First-principles data

## Sn3In5Au4 in #160
HSE06 results
formation energy: -0.20 eV atom⁻¹

## Cr2MnO8 in #147, free-standing 2D crystal, 1 monolayer
mTASK results
maximum spin magnetic moment on a single atom: 3.063 μB

## Mo3Ti2Si4 in #14
PET-OMAD-S (machine-learned potential) results
K0: 184 GPa

## SnGa4Pt3Sr2 in #115, V_Ga^0 (site 1 of 3), 30-atom supercell
HSE06 results
electronic density of states near the Fermi level (within about 0.4 eV): 0.364 states/eV per atom

## Mo2TaZrS8 in #25, W_Mo (site 1 of 2), 1/4 substitution
PET-OMAD-S (machine-learned potential) results
remark: doubtful: it includes the strain energy of another functional's geometry
energy of substitution: 0.12 eV

## Rb4TeSSe4 in #8
PET-OMat-S (machine-learned potential) results
formation energy: -0.80 eV atom⁻¹

## Ca4N2ClI in #166, (11-20)-oriented surface, t_film = 9.2 Å
PBEsol results
electron affinity χ: 2.08 eV

## TaYO4 in #31, Y_Ta^0, 24-atom supercell
HSEsol results
calculated maximum bandgap in the neighbourhood of the Fermi energy: 2.360 eV
calculated ε(lowest unoccupied) − ε(highest occupied): 1.777 eV
net spin magnetization integrated over the cell: 1.994 μB
maximum spin magnetic moment on a single atom: 0.654 μB
experiment: TaYO4 (P2/c): optical gap 5.1 eV (at an unstated temperature, from absorption and luminescence, on a powder)

## AlNi2Ta in #225, (110)-oriented surface, t_film = 6.3 Å
r²SCAN+rVV10 results
electronic density of states near the Fermi level (within about 0.2 eV): 0.856 states/eV per atom

## PtSi2 in #58, Ir_Pt, 1/8 substitution
HSE06 results
energy of substitution: -0.10 eV

## Ge7S3SeTe3 in #1, Sn_Ge (site 3 of 7), 1/14 substitution
optB86b-vdW results
remark: doubtful: it includes the strain energy of another functional's geometry
energy of substitution: -0.07 eV

## Ba3In5 in P63/mmc, Zn substituting for In (3-fold site), 1 in 20
r²SCAN+SOC results
electronic density of states near the Fermi level (within about 0.4 eV): 0.478 states/eV per atom

## La3NTeSe in #11, (010)-oriented surface, t_film = 4.2 Å
PET-OMAD-S (machine-learned potential) results
specific surface energy: 0.68 J/m^2

## PtFeMnTi in #216, Pt_Fe^0, 32-atom cell, μi = μi(pure element)
PBEsol results
defect formation energy: -0.59 eV

## Sc6InGa in P4/mmm, neutral Ga vacancy, 32-atom cell
r2SCAN results
mean radial displacement of the defect's first coordination shell (positive outward): 0.059 angstrom
maximum host-atom displacement: 0.246 angstrom

## Sn3Si4Ge7 in #44, Al_Si (site 4 of 4), 1/8 substitution
HSE06 results
calculated maximum bandgap in the neighbourhood of the Fermi energy: 0.486 eV
calculated ε(lowest unoccupied) − ε(highest occupied): 0.000 eV